r2SCAN gives neutral Vac_{In} in AuCu3-type YIn₃ (calculated in a cell of 32 atoms) (remark: doubtful) a density of electronic states g(E) within roughly 0.4 eV on either side of the Fermi level of 0.406 states/eV per atom.
LDA gives a (112̄0)-oriented surface of ferroelectric LiNbO₃ (slab thickness = 5.1 Å) an ionization energy of 6.94 eV.
PBEsol predicts that In₂SeS [Pmn2₁, No. 31] has a cell parameter a of 4.038 angstrom, a unit cell dimension b of 10.88 angstrom, a lattice constant c of 4.438 angstrom, a crystallographic density Dx of 5.803 g/cm^3, a nearest-neighbor distance averaged over all atoms of 2.581 angstrom and a min. internuclear distance of 2.514 angstrom.
PET-MAD-S 1.6 (machine-learned potential) predicts that strontiofluorite (SrF₂) has an average volume per atom of 16.2 A^3/atom. In the lab, it shows a volume of 15.54 Å³/atom (diffraction).
LAK gives tellurantimony (Sb₂Te₃) a calculated HOMO-LUMO gap of 0.000 eV.
r2SCAN predicts that Cd_{Ga} in Li₂AuGa [F4̄3m, No. 216] (1 out of 8) has a density of electronic states g(E) within roughly 0.4 eV on either side of the Fermi level of 0.283 states/eV per atom.
PBEsol gives a (112̄0)-oriented surface of TlNaF₂ [R3̄m, No. 166] (slab thickness = 5.2 Å) a nearest-neighbor distance averaged over all atoms of 2.361 angstrom, a vertical distance between the film's topmost and bottommost nuclei of 3.771 angstrom and a min. internuclear distance of 2.243 angstrom.
PBEsol gives Hf_{Zr} in C15 ZrV₂ (25% Hf substitution) a cell parameter a of 7.247 angstrom, a ⟨dNN⟩ (dopant site, 16-fold coordination) of 3.026 angstrom and a volume change per atom of -0.391 %.
HSE06@PBE gives an atomically thin sheet of WSSe [P3̄m1, No. 164] (2-layer-thick film) an ionization energy of 4.68 eV.
BLYP gives a (101)-oriented surface of γ-TiCu (slab thickness = 8.3 Å) (remark: doubtful: it includes the strain energy of another functional's geometry) a surface energy γ of 1.62 J/m².
SevenNet-l3i5 (machine-learned potential) predicts that neutral Zr_{Ni} in Zr₂Ni [I4/mcm, No. 140] (Ni-rich environment, 24 atoms per supercell) has a formation energy E_f of 3.22 eV.
PBE+D3(BJ) gives an atomically thin sheet of Pt₂SSe₃ [P2/m, No. 10] (2-layer-thick film) a nearest-neighbor distance averaged over all atoms of 2.462 angstrom, a thickness t measured between outermost atomic centres of 17.21 angstrom and a mean interlayer spacing ⟨d⟩ of 9.723 angstrom.
LDA gives S_{N} in Hf₄CN₂ [I4/mmm, No. 139] (1 out of 10) a substitution energy of 1.92 eV.
LDA predicts that a (110)-oriented surface of zinc-blende AlSb (slab thickness = 4.4 Å) has an ionization energy of 5.34 eV. Experimentally, it has an ionisation energy of 5.22 eV (single crystal, (110) face, 2e+17 carriers per cm³, 300 K, p-type, photoemission threshold).
vdW-DF2 gives a (010)-oriented surface of Pb₂O₃ [Cmcm, No. 63] (slab thickness = 5.5 Å) an ionization energy of 5.55 eV.
PBEsol predicts that HfPb₂Si₃N₈ [C2, No. 5] has an average nearest-neighbor distance around Pb (CN = 4) of 2.164 angstrom and an average nearest-neighbor distance around Hf (CN = 4) of 2.033 angstrom.
SevenNet-l3i5 (machine-learned potential) predicts that the (010) surface of Pt2Mo-type VNi2 [Immm] (8.8 Å film) has a surface energy γ of 2.43 J/m².
PBEsol gives La₃TiO₆ [P6̄2m, No. 189] a density of electronic states g(E) within roughly 0.4 eV on either side of the Fermi level of 0.465 states/eV per atom, a spin polarization around the Fermi energy of 40.89 % and a largest on-site spin moment of 0.470 Bohr magnetons.
LDA gives an atomically thin sheet of TaW₃S₈ [Cm, No. 8] (2-layer-thick film) a density of electronic states g(E) within roughly 0.2 eV on either side of the Fermi level of 0.290 states/eV per atom.
PBE gives Zn10S6Te3Se [P1] (remark: doubtful: it includes the strain energy of another functional's geometry) a ΔE_mix vs. C2 Zn₅S₃Se₂ and C2 Zn₅S₃Te₂ of 3.492 meV/atom.
PBE+D3(BJ) predicts that neutral Vac_{In} (site 3 of 4) in In₄GaAlN₆ [P3m1, No. 156] (relative to the pure elements, supercell of 36 atoms) (remark: doubtful: it includes the strain energy of another functional's geometry) has a formation energy E_f of 6.28 eV.
PBEsol predicts that a (100)-oriented surface of ScVB₂ [Pmn2₁, No. 31] (slab thickness = 7.6 Å) has a nearest-neighbor distance averaged over all atoms of 2.001 angstrom, a vertical distance between the film's topmost and bottommost nuclei of 6.641 angstrom and a min. internuclear distance of 1.712 angstrom.
LDA predicts that a (110)-oriented surface of NbTaMo₂ [Fm3̄m, No. 225] (slab thickness = 6.8 Å) has a density of electronic states g(E) within roughly 0.2 eV on either side of the Fermi level of 1.169 states/eV per atom.
LDA gives neutral Vac_{H} in CsCaH₃ [R3̄m, No. 166] (45-atom supercell, -1% in-plane biaxial strain, (111)-oriented in the ordered crystal's frame, pure-element reservoirs) a formation energy E_f of 1.50 eV.